Simulation summary

Formula & Space group & Case & experiment & Method & Remark & Result \\
\hline
W2TiS5Se & - & sheet & - & PBE & doubtful & electron affinity 5.68 eV \\
NaCl & Fm-3m & on the lattice of NaBr & unstrained NaCl (Fm-3m): optical gap 7.9 eV (lowest absorption peak) & PBE0 & - & calculated smallest direct gap 6.578 eV \\
tantalum ditelluride & - & 2D slab & - & r2SCAN & - & lowest optical phonon at the zone centre (negative if imaginary) 97.78 cm⁻¹ \\
Al$_{2}$CuNi & P4/mmm, tetragonal & - & - & LDA & - & bulk modulus 165 GPa \\
Al$_{2}$In$_{4}$P$_{5}$Sb & Cm, monoclinic & - & - & r2SCAN & - & density 4.333 g/cm³; mean distance to the nearest neighbour 2.484 Å; lattice constant a 21.57 Å; lattice constant b 4.142 Å; lattice constant c 7.188 Å; β of the conventional cell 109.5 ° \\
AlC$_{3}$Ta$_{4}$ MAX phase & - & +2.4% (0001) biaxial strain & - & r2SCAN+SOC & - & density of states within about 0.4 eV of the Fermi level 0.295 states/eV per atom \\
FeNi & R$\bar{3}$m, rhombohedral & +1% axial strain in the [0001] direction & unstrained FeNi (alloy, Fm-3m): saturation moment per atom 1.64 μB (magnetic induction) & PW91 & - & magnetic moment 1.55 μB/atom \\
MoSe$_{8}$Sn$_{2}$W & Imm2, orthorhombic & -2.4% axial strain in the [001] direction & - & rev-vdW-DF2 & - & density of states within about 0.4 eV of the Fermi level 0.350 states/eV per atom; energy relative to the unstrained cell 4.445 meV/atom; uniaxial stress, positive in tension -2.354 GPa \\
Cd$_{3}$SeTe$_{2}$ & P3m1, trigonal & under 1.5 GPa & - & bond-order (force field) & without LO-TO splitting & highest zone-center phonon 217 cm-1 \\
ZrO2 & P42/nmc & -2.25% uniaxial strain along [110] & unstrained ZrO2 (P42/nmc): volume 11.13 Å³/atom (diffraction) & PET-MAD-S 1.6 (machine-learned potential) & - & volume 11.2 Å³/atom \\
zincblende gallium phosphide & - & - & volume 20.24 Å³/atom (diffraction) & GFN1-xTB (tight binding) & - & volume 22.5 Å³/atom \\
CrMoN$_{2}$ & Pnnm, orthorhombic & - & - & PBE & doubtful: the cells may differ in a second way, such as a distortion that only some of them made, so their differences needn't come from the stated change & density 7.956 g/cm³; mean distance to the nearest neighbour 2.086 Å \\
thorium hexaboride & Pm$\bar{3}$m, cubic & +0.8% (001) biaxial strain & - & r2SCAN & - & lowest optical phonon at the zone centre (negative if imaginary) 171.5 cm⁻¹ \\
Ta & Fm-3m & - & Ta (P-421m): volume 18.41 Å³/atom (diffraction) & PBE & - & volume 18.8 Å³/atom \\
CdHg2Zn2Te5 & Imm2 & +2.25% uniaxial strain along [100], other dimensions held & - & Stillinger-Weber (force field) & - & lowest optical phonon at the zone centre (negative if imaginary) 33.93 cm⁻¹ \\
niobium pentoxide & Pmmn, orthorhombic & +1% axial strain in the [001] direction & - & CHGNet 0.3.0 (machine-learned potential) & - & energy relative to the unstrained cell 0.325 meV/atom; uniaxial stress, positive in tension 0.724 GPa \\
ZrTi3Si4 & Pm & -2% biaxial strain in the (001) plane & - & PBE & - & volume 15.3 Å³/atom \\
AlC$_{4}$SiTi$_{6}$ & P$\bar{6}$m2, hexagonal & - & - & PBEsol & - & formation energy -0.88 eV/atom \\
potassium carbonate & P6$_{3}$/mmc, hexagonal & -3% axial strain in the [0001] direction & - & PBE & without LO-TO splitting & highest zone-center phonon 1375 cm-1 \\
Sc2MgCdIn2O8 & Pm & - & - & PBEsol & doubtful & hole mass (harmonic mean over directions) 3.266 m_e \\
As$_{2}$Ga$_{3}$Sb & P3m1, trigonal & - & - & r2SCAN & - & volume 24.8 Å³/atom \\
MoSe$_{3}$TeW & P3m1, trigonal & - & - & PBE+D3(BJ) & - & electron effective mass 0.56 m_e \\
L12-ordered Fe$_{3}$Pt & - & - & saturation moment per atom 2.15 μB & WC & - & magnetic moment 2.10 μB/atom \\
BaHf$_{2}$O$_{6}$Sr & P4/mmm, tetragonal & -1% (100) biaxial strain & - & GLLB-SC & - & calculated smallest direct gap 6.872 eV \\